DFT results

At the DFT-r2SCAN level, BaTb2PdO5 (P4/mbm) shows a cell volume per atom of 14.0 Å3/atom. In the lab, BaTb2PdO5 (P4/mbm) shows a volume of 14.06 Å³/atom (diffraction).